According to r2SCAN, RuCoNiGe6 (P3m1) has an electronic DOS in a window of about ±0.2 eV centered on the Fermi energy of 0.407 states/eV per atom.
At the PET-OMAD-S (machine-learned potential) level, Cd2HgTe3 (I-4m2) (-0.8% biaxial strain in the (001) plane) shows a volume of 34 Å3/atom.
At the LDA+U level, TiSnSi2O8 (Pmmn) (remark: doubtful: it includes the strain energy of another functional's geometry) shows a relative energy vs. Immm ordering of -10.93 meV/atom.
At the optB88-vdW level, Al7As4Sb3 (R3m) (biaxial ε∥ = +1%, (0001) plane) shows an electron effective mass of 0.08 m₀.
At the PBEsol level, InAlP2 (R3m) (keeping the GaAlP2 lattice) shows a softest optical mode frequency at q = 0 (negative if unstable) of 46.90 cm⁻¹, a relative permittivity εr (electronic contribution, averaged over directions) of 9.129, a n_avg (long-wavelength limit, mean over directions) of 3.022 and a birefringence Δn (ne − no) of 0.045. Experimentally, InAlP2 (alloy, F-43m) has a refractive index of 2.9251 (film, at 1735.21 nm, spectroscopic ellipsometry at 1.735 µm).
According to rev-vdW-DF2, cubic BSb has a volume of 18 Å3/atom.
According to PBE, a freestanding sheet of GaN has a hole effective mass (harmonic mean over directions) of 1.239 m₀.
According to PBE, LaYAl2O6 (I-42m) (-0.8% strain applied along the [100] axis) has a c of 7.621 Å, a volumetric mass density of 5.864 g/cm^3, a nearest-neighbor distance averaged over all atoms of 2.010 Å, a smallest first-neighbour distance of yttrium of 2.349 Å, a maximum first-shell bond length around yttrium of 2.349 Å and a strain averaged over the two transverse directions of 0.180 %.